Ba2TiSnO6 (space group P4/mmm) (at 9 gigapascals) was studied in PBE0, where its theoretical min. direct gap equals 4.320 eV.

Within HSE06@PBE, SrHF (space group F-43m) is found to have a theoretical min. direct gap of 5.960 eV.

Within GW (G0W0 from PBEsol), GeBiSb3Te7 (space group P3m1) (remark: doubtful: the step to a band edge, which was taken from another method's bands, may not hold here) is found to have a theoretical min. direct gap of 0.313 eV.

BaPbTi2O6 (space group P4mm) was studied in SCAN, where its theoretical min. direct gap equals 2.531 eV.

Sn3GeSi2N8 (space group Pm) (-1.5% biaxial strain in the (010) plane) was studied in optB88-vdW, where its theoretical min. direct gap equals 1.412 eV.

Within DFT (PBE), Hf3ZrO8 (space group P-4m2) is found to have a theoretical min. direct gap of 4.321 eV.

A sheet of germanium selenide (biaxially strained in plane by +1.5%) was studied in HSEsol, where its theoretical min. direct gap equals 1.376 eV.

hafnium silicate (space group I-4m2) was studied in PBE0@PBE, where its theoretical min. direct gap equals 6.604 eV.

Within DFT (PBEsol), a sheet of SbOBr (on the lattice of VOBr) is found to have a theoretical min. direct gap of 1.510 eV.

luzonite Ga3AlAs4 (space group P-43m) (at 4 GPa) was studied in HSE06 hybrid DFT, where its theoretical min. direct gap equals 2.041 eV. As measured, Ga0.75Al0.25As (alloy, F-43m) has a band gap of 1.81 eV (film, 300 K, direct, reflectivity).

Within DFT (PBE), Cs2SnBr3I3 (space group Fmm2) is found to have a theoretical min. direct gap of 0.578 eV. When Cs2SnBr3I3 (cubic, Fm-3m) is measured, the band gap is 1.43 eV.

zinc blende boron arsenide was studied in DFT (PBEsol), where its theoretical min. direct gap equals 3.259 eV. In experiments on it, the smallest direct gap is 4.12 eV (298 K, ellipsometry).

HfPtGe (space group F-43m) (keeping the TiPtGe lattice) was studied in GW (G0W0 from PBE), where its theoretical min. direct gap equals 2.720 eV.

tetragonal strontium titanate ((001) biaxial strain, ε∥ = -3%, ε⊥ = 0) was studied in DFT-LDA, where its theoretical min. direct gap equals 2.211 eV. Measurements on unstrained SrTiO3 (perovskite, I4/mcm) find a band gap of 3.26 eV (single crystal, 3 K, optical absorption).

MgCdZnO3 (space group P3m1) (+1% biaxial strain in the (0001) plane, other dimensions held) was studied in HSE06 hybrid DFT, where its theoretical min. direct gap equals 1.353 eV.

Within HSE06@PBE, greenockite (cadmium sulfide) is found to have a theoretical min. direct gap of 1.975 eV. When it is measured, the band gap is 2.58 eV (at 1.3 K).

Sc2GaN3 (space group P-3m1) was studied in GW (G0W0 from PBE), where its theoretical min. direct gap equals 3.024 eV.

Within DFT (PBE), Ca2ZnN2 (space group I4/mmm) (+1.2% axial strain in the [110] direction) is found to have a theoretical min. direct gap of 1.020 eV. When unstrained Ca2ZnN2 (crystalline Ca2ZnN2, I4/mmm) is measured, the smallest direct gap is 1.9 eV (powder).

Within HSE06@PBE, GaBAsP (space group R3m) (ε = +1.5% along [1-100], all other strain components zero) is found to have a theoretical min. direct gap of 1.841 eV.

Within LAK, magnesium molybdate (space group Cmcm) is found to have a theoretical min. direct gap of 4.378 eV. As measured, MgMoO4 (C2/m) has a band gap of 4.97 eV (single crystal, optical absorption edge).

Within DFT-LDA, CsBrF (space group I4/mmm) is found to have a theoretical min. direct gap of 2.586 eV.

Within r2SCAN meta-GGA, boron nitride (space group Fmm2) is found to have a theoretical min. direct gap of 5.143 eV. In the lab, BN (hexagonal (h-BN), P63/mmc) shows a smallest direct gap of 6.4 eV (film, 300 K, photocurrent spectroscopy).

Cs2AuGaCl6 (space group Fm-3m) was studied in HSE03, where its theoretical min. direct gap equals 0.251 eV.

In2Ga2SSe3 (space group P3m1) (under biaxial strain of -1% in the (0001) plane) was studied in PBE+D3(BJ), where its theoretical min. direct gap equals 0.769 eV.